Simulation summary

crystal; space group; case; method; remark; result; expt.
Ti3Ta2NbRu6; I4/mmm; neutral ruthenium vacancy (VRu) (next to 2 Nb, 2 Ta and 4 Ti), 24-atom supercell, elemental reference states; r²SCAN+SOC; doubtful: it includes the strain energy of another functional's geometry; energy of formation 1.7 eV; -
Mg4Y3Cu2; C2/m; -; DFT (PBEsol); doubtful; density of states within about 0.2 eV of the Fermi energy 0.659 states/eV per atom; -
CaBi2O6; P4_2/mnm; molybdenum at the bismuth position (MoBi), 1 of 8 replaced; optB88-vdW; -; calculated HOMO-LUMO energy gap ΔEHL 0.000 eV; -
Ba4AgAuO4F2; C2/m; -; SevenNet-0+D3(BJ) (machine-learned potential); -; E_f -2.3 eV atom⁻¹; -
Ti7As2S2; Imm2; Cl substituting for S, 1 in 6; r²SCAN+rVV10; -; ΔE_sub 2.3 eV; -
Sr2AsI; R-3m; (11-20) facet, slab thickness = 9.1 Å; PBEsol+D3; -; ionisation energy 3.2 eV; -
Fe2PdNi; I4/mmm; (100) surface, 9.0 Å film; HSEsol; doubtful: the cells may be in different spin or electronic states, so their differences needn't come from the stated change; net magnetization 1.9 μ_B/atom; -
La2CoCuC; P4/mmm; silver at the copper position (AgCu), 1 of 6 replaced; r²SCAN+SOC; -; density of states within about 0.4 eV of the Fermi energy 0.555 states/eV per atom; -
Sc3BC3; -; slab cut parallel to the (110) plane, ≈12-Å-thick layer with the outermost Sc substituted by Mg, indices in the ordered crystal's lattice basis; HSEsol+SOC; -; work function Φ 4.6 eV; -
SrFeRhAs2; I-4m2; neutral Rh-on-Fe antisite, 25-atom cell, from the pure elements; PET-OMat-S (machine-learned potential); -; energy of formation -0.9 eV; -
NiSnSb; Pmn2_1; (010) facet, slab thickness = 10.9 Å; HSE06 hybrid DFT; -; calculated band gap 0.0 eV; -
Hf2S3; -; slab cut parallel to the (010) plane, about 11 Å thick, with selenium in place of the outermost sulfur; HSE06 hybrid DFT; -; density of states within about 0.2 eV of the Fermi energy 0.289 states/eV per atom; -
Na3BrI2; Immm; neutral Na vacancy (site 2 of 2), 30-atom cell, from the pure elements; HSE06 hybrid DFT; doubtful: it includes the strain energy of another functional's geometry; energy of formation 4.3 eV; -
A15 V3Au; Pm-3n; -; r²SCAN+SOC; -; density of states within about 0.4 eV of the Fermi energy 1.348 states/eV per atom; -
CsVI3; P6_3/mmc; -; SevenNet-0+D3(BJ) (machine-learned potential); not the ground state; average volume per atom 38 Å³ per atom; volume = 38.72 Å³/atom (diffraction)
RbNaMgO2; C2/c; (001) facet, slab thickness = 6.9 Å; HLE16; -; electron affinity χ 1.5 eV; -
InGa5P6; Pmm2; neutral indium-on-gallium antisite (InGa) (site 2 of 3), periodic cell with 24 atoms; HSE06 hybrid DFT; -; "calculated max. energy gap near EF 2.128 eV; calculated HOMO-LUMO energy gap ΔEHL 2.128 eV"; -
FeSi; Pm-3m; manganese at the iron position (MnFe), 1 of 16 replaced; r²SCAN+rVV10; -; ΔE_sub -0.3 eV; -
MnFe2Co; P-6m2; -; DFT (PBEsol); -; wavenumber of the lowest-lying optical phonon at the Brillouin zone centre (negative if imaginary) 143.2 1/cm; -
Mg2ZnO3; Cmc21; (100) surface, 9.8 Å film; rigid-ion Morse (force field); -; surface energy γ 1.3 J m-2; -
RuRh2Pt6; C2/m; (100) surface, 8.2 Å film; HSE06 hybrid DFT; -; density of states within about 0.2 eV of the Fermi energy 1.111 states/eV per atom; -
Ba2Sr2RhAu; P-4m2; -; LAK; doubtful: it includes the strain energy of another functional's geometry; E_f -0.4 eV atom⁻¹; -
clinohedrite (CaH2ZnSiO5); -; neutral native oxygen interstitial (O_i), periodic cell with 40 atoms; r2SCAN meta-GGA; -; "calculated max. energy gap near EF 4.390 eV; calculated HOMO-LUMO energy gap ΔEHL 4.390 eV"; -
CeH2P2O6; P-3m1; two-dimensional crystal, N = 3 layers; HSE06+D3; -; cleavage energy Ecl 0.2 J m-2; -
HfIrGe; Pnma; neutral iridium vacancy (VIr), periodic cell with 24 atoms; HSE06 hybrid DFT; -; density of states within about 0.4 eV of the Fermi energy 0.386 states/eV per atom; -
Ca2PbBr6; P-31m; (10-10) facet, slab thickness = 18.9 Å; HSE06 hybrid DFT; -; electron affinity χ 2.4 eV; -
TlF; Pbcm; two-dimensional crystal, number of layers: 1; HSE06@PBE; -; ionisation energy 6.6 eV; -
PrRh3B2; P6/mmm; -; BEEF-vdW; -; net magnetization 0.3 μ_B/atom; -
RbK5P2; P3m1; (11-20) facet, slab thickness = 11.3 Å; HISS; -; calculated minimum vertical band gap 0.572 eV; -
LaFeCoB2; I-4m2; neutral iron vacancy (VFe), 25-atom supercell, elemental reference states; HSE06 hybrid DFT; doubtful: it includes the strain energy of another functional's geometry; energy of formation 2.3 eV; -
Zn2WO4; C2/c; S substituting for O (3-fold site), 1 in 16; rev-vdW-DF2; doubtful: it includes the strain energy of another functional's geometry; ΔE_sub 3.3 eV; -
GeSi2; P2_1/m; neutral germanium vacancy (VGe) (next to 2 Ge and 2 Si), periodic cell with 48 atoms; HSE06 hybrid DFT; doubtful; "total spin magnetic moment of the cell 0.250 Bohr magnetons; maximum site-projected spin moment 0.046 Bohr magnetons"; -